With DFT (PBE), we obtain for fcc iridium(001) in Fm-3m, #225 (film thickness 3.8 Å) a work function φ of 5.74 eV. When the (001) surface of Ir (Fm-3m) is measured, the work function is 5.67 eV (fcc, single crystal, (001) face).

With rev-vdW-DF2, we obtain for a two-dimensional structure of monoclinic HfTaTe4 in P2/m, #10 (layer number N = 1) a work function φ of 4.63 eV.

Calculations on cobalt incorporated on the platinum sublattice (Co_Pt) in pyrite-type platinum diarsenide (1 out of 8) with r2SCAN meta-GGA (remark: doubtful) yield an energy of substitution of 1.28 eV.

With PBE+D3(BJ), we obtain for chlorine incorporated on the selenium sublattice (Cl_Se) in β-gold monoselenide (1 out of 18) a near-Fermi-level density of states (DOS, window half-width ≈ 0.4 eV) of 0.217 states/eV per atom.

With SCAN, we obtain for trigonal Mg3Sn2SiN6 in P31m, #157 (remark: doubtful) a harmonic average of the effective mass of holes over crystal directions of 0.488 m0.

Calculations on half-Heusler TaFeSb with DFT (PBE) yield an E_form of -0.29 eV/atom.

Calculations on a two-dimensional structure of trigonal PtSeTe in P3m1, #156 (2-layer) with optB88-vdW yield a calculated band gap E_g of 0.00 eV.

With DFT (PBE), we obtain for a neutral S-on-Sn antisite in Sr2SnS4 in Ama2 (28-atom cell) a mean outward relaxation of the nearest neighbours around the defect of -0.113 Å and a maximum host-atom displacement of 0.544 Å.

Calculations on the (111) surface plane of cubic elemental tantalum (Ta) in Im-3m, #229 (film thickness 4.7 Å) with DFT (PBEsol) yield a work function φ of 3.81 eV. Experiment gives it a work function of 4 eV (single crystal, (111) face, linear temperature fit extrapolated to 0 K, thermionic emission).

With DFT (PBE), we obtain for the (110) surface plane of tetragonal niobium monophosphide (NbP) in I41md, #109 (film thickness 8.2 Å) (remark: doubtful: so small a gap may close between the k-points) a calculated band gap E_g of 0.02 eV. Experiment gives bulk NbP (I41md) a band gap of 0 eV (a metal, no gap).

With r2SCAN meta-GGA, we obtain for the (10-10) surface of hexagonal NiSe in P63/mmc (6.3 Å film) an avg. NN distance r_NN of 2.426 Å, a slab thickness d between the centres of the outermost atoms of 5.099 Å and a minimum distance between any two atoms of 2.410 Å.

Calculations on monoclinic ordered In0.5Ga0.25Al0.25P in Pm, #6 with DFT-LDA yield a harmonic average of the effective mass of holes over crystal directions of 0.200 m0 and a formation energy referenced to the Amm2 phases of In3AlP4 and Ga3AlP4 of 21.11 meV atom⁻¹.

Calculations on Li2SiGeTa2O10 in C2 with SevenNet-l3i5 (machine-learned potential) yield a largest normal-mode wavenumber at the simulation cell's Brillouin-zone center of 963.6 1/cm and a formation energy referenced to the C2/c phases of LiGeTaO5 and LiSiTaO5 of 2.782 meV atom⁻¹.

Calculations on La substituting for Ca in CaAuAs in P63/mmc (12.5% La) with mBJ (remark: doubtful) yield a total spin moment m_s of the cell of 0.000 Bohr magnetons and a maximum spin magnetic moment on a single atom of 0.000 Bohr magnetons.

Calculations on a two-dimensional structure of monoclinic ordered MoS0.5SeTe0.5 in P21/m, #11 (2-layer) with r²SCAN+D3(BJ) yield an avg. NN distance r_NN of 2.492 Å, an out-of-plane distance between the outermost atoms of 10.45 Å and a mean interlayer d-spacing of 7.039 Å.

Calculations on D022 VNi3 with r2SCAN meta-GGA yield a near-Fermi-level density of states (DOS, window half-width ≈ 0.2 eV) of 0.608 states/eV per atom and a Fermi velocity averaged over the Fermi surface of 2.928 10⁵ m/s.

Calculations on orthorhombic PtPdGeSi(100) in Pmn21, #31 (film thickness 7.2 Å) with DFT-LDA yield a near-Fermi-level density of states (DOS, window half-width ≈ 0.2 eV) of 0.445 states/eV per atom.

With r2SCAN meta-GGA, we obtain for monoclinic In2SbGa6Al3P12 in C2, #5 an average distance d_avg from In to the 4 nearest atoms of 2.504 Å and an average distance d_avg from Sb to the 4 nearest atoms of 2.635 Å.

With WC, we obtain for rhombohedral ordered CaHf0.5Zr0.5S3 in R3, #146 a formation energy referenced to the R32 phases of CaZrS3 and CaHfS3 of -0.131 meV atom⁻¹.

Calculations on a neutral vacancy on the boron sublattice (V_B) in AlB2-type zirconium boride (supercell size: 24 atoms, chemical potential limit: B-rich) with DFT (PBEsol) (remark: doubtful: it includes the strain energy of another functional's geometry) yield a defect formation energy of 3.99 eV.

Calculations on orthorhombic palladium monosilicide with WC yield a near-Fermi-level density of states (DOS, window half-width ≈ 0.2 eV) of 0.249 states/eV per atom.

With HSE06@PBE, we obtain for tetragonal K5Sr2As3 in I4/mmm, #139 a calculated band gap E_g of 0.91 eV.

Calculations on neutral lithium at an interstitial site (Li_i) in orthorhombic KSn2Cl5 in Fmmm, #69 (32-atom supercell, referenced to the pure elements) with r2SCAN meta-GGA (remark: doubtful: it includes the strain energy of another functional's geometry) yield a defect formation energy of -1.08 eV.

Calculations on orthorhombic MnCoB4 in Pmm2, #25 with RPBE yield a near-Fermi-level density of states (DOS, window half-width ≈ 0.2 eV) of 0.263 states/eV per atom.